Formula & Space group & Case & Method & Remark & Volume [Å³ per atom] & experimental value \\
\hline
Ti-Au-Al compound TiAuAl & F$\bar{4}$3m & - & rSCAN & - & 18.6 & - \\
Cr-Cu-In compound CrCu$_{4}$In & F$\bar{4}$3m & - & GAM & - & 14.9 & - \\
B2 PdAl & Pm$\bar{3}$m & - & WC & - & 14.3 & - \\
barium zirconium sulfide BaZrS$_{3}$ & R$\bar{3}$c & - & vdW-DF-C09 & - & 24.6 & - \\
calcium platinum gold phosphide Ca$_{2}$PtAuP$_{2}$ & P$\bar{6}$m2 & +3% isotropic strain within the (001) plane & HISS+SOC & - & 21.1 & - \\
calcium aluminum oxide Ca$_{3}$AlO & Pm$\bar{3}$m & - & HSE & - & 22.6 & - \\
Ta2W2Nb & I4mm & - & r2SCAN+rVV10 & - & 17.0 & - \\
Ti-Cu-Ag compound Ti$_{4}$CuAg & P4/mmm & - & AM05 & - & 15.7 & - \\
Ru-Rh compound Ru$_{2}$Rh & I4/mmm & - & HSE & - & 13.3 & - \\
GaInAsSb & Pmm2 & - & GGA-PBEsol & - & 28.4 & - \\
strontium lanthanum silver germanide SrLaAg$_{2}$Ge$_{2}$ & P$\bar{3}$m1 & - & optB86b-vdW & - & 24.3 & - \\
rhombohedral ErOF & - & - & MACE-MPA-0+D3(BJ) (machine-learned potential) & - & 12.9 & - \\
Ta-Co compound Ta$_{2}$Co & I4/mcm & +2% isotropic strain within the (110) plane & HSE & - & 15.4 & unstrained Ta2Co (I4/mcm): volume 15.49 Å³/atom (diffraction) \\
FrCs$_{2}$I$_{3}$Br$_{6}$ & C2/m & - & GGA-PBEsol & - & 38.8 & - \\
KHgBiBr$_{3}$Cl$_{3}$ & P1 & - & GGA-PBEsol & doubtful: it relaxed to a cell whose proportions differ from the given one's by over 8% & 33.8 & - \\
CLYC (Cs$_{2}$LiYCl$_{6}$) & - & - & LDA & - & 26.0 & volume 28.82 Å³/atom (diffraction) \\